Simulation summary

PET-OMat-S (machine-learned potential) gives Pb5Se2S2Te [Immm] a volume of 29.9 Å³ per atom. HSE06 predicts that HgMg4SSe4 [R3m] has a volume of 26.2 Å³ per atom. r²SCAN gives Y2BiO2 [I4/mmm] (at p = 5 GPa) a volume of 19.0 Å³ per atom. r²SCAN gives Li2Ba2PBi [P-6m2] a volume of 29.5 Å³ per atom. MACE-MPA-0 (machine-learned potential) gives RuNi2Al3 [P-3m1] (biaxial ε∥ = +1.5%, (11-20) plane) a volume of 12.9 Å³ per atom. N12 gives WNi8 [I4/mmm] (+1.2% uniaxial strain along [100]) a volume of 10.9 Å³ per atom. r²SCAN+rVV10 predicts that MoSe2 [C2/m] (+2.25% biaxial strain in the (100) plane) has a volume of 21.2 Å³ per atom. GGA-PBEsol predicts that CsK2TlCl4 [P2/m] has a volume of 33.3 Å³ per atom. r²SCAN+D3(BJ) gives C13H16Ru [P212121] (remark: doubtful: the cell isn't fully relaxed) a volume of 8.4 Å³ per atom. Experiment gives it a volume of 8.90 Å³/atom (150 K, diffraction). BEEF-vdW predicts that Mg2Ni2Al [Immm] has a volume of 15.7 Å³ per atom. PET-OMat-S (machine-learned potential) gives famatinite-type In3GaAs4 [I-42m] (-3% uniaxial strain along [001]) a volume of 27.8 Å³ per atom. GGA-PBEsol gives TaAu5 [P-62m] a volume of 16.9 Å³ per atom. PET-OMAD-S+D3(BJ) (machine-learned potential) predicts that HfSnPt2S8 [C2/m] (ordered C2/m structure with 33% unlike-atom pairs) has a volume of 19.9 Å³ per atom. AM05 gives MgPd2Ag [Fm-3m] a volume of 15.6 Å³ per atom. MACE-MPA-0 (machine-learned potential) gives CoInNi4 [Pm] a volume of 12.5 Å³ per atom. r²SCAN+D3(BJ)-ATM gives C6H14N2 [P21/c] (biaxial ε∥ = +1.5%, (001) plane) a volume of 7.8 Å³ per atom. Experiment gives unstrained C6H14N2 (P21/c) a volume of 8.56 Å³/atom (170 K, diffraction).